r2SCAN meta-GGA run on Ba2HfTiO6 (Fm-3m) finished: mean atomic volume = 14 Å3/atom
r2SCAN+U run on Mn2OF3 (Cmcm, #63) finished: mean atomic volume = 12 Å3/atom
DFT-LDA run on TaFeP (Pnma, #62) finished: mean atomic volume = 12 Å3/atom
r2SCAN meta-GGA run on K2Pd3S4 (Fddd) finished: mean atomic volume = 24 Å3/atom
r2SCAN meta-GGA run on NiSnO3 (R-3, #148) finished: mean atomic volume = 11 Å3/atom
r2SCAN meta-GGA run on AgBeF5 (P4/n, #85) finished: mean atomic volume = 12 Å3/atom
r2SCAN+rVV10 run on SnBiAsTe (R-3m, #166) finished: mean atomic volume = 29 Å3/atom
HSE06 hybrid DFT run on LiBaAgS2 (P4/nmm, #129) finished: mean atomic volume = 22 Å3/atom
r2SCAN meta-GGA run on CeMgF6 (Fm-3m, #225) finished: mean atomic volume = 18 Å3/atom
r2SCAN+U run on LiVO(AsO4) (Cmme, #67) finished: mean atomic volume = 12 Å3/atom [expt.: LiVO(AsO4) (Pnma): volume = 11.39 Å³/atom (diffraction)]
r2SCAN+rVV10 run on RbCuS (P6_3/mmc, #194) finished: mean atomic volume = 23 Å3/atom
DFT (PBE) run on β-Li3PO4 finished: mean atomic volume = 10 Å3/atom [expt.: volume = 9.72 Å³/atom (diffraction)]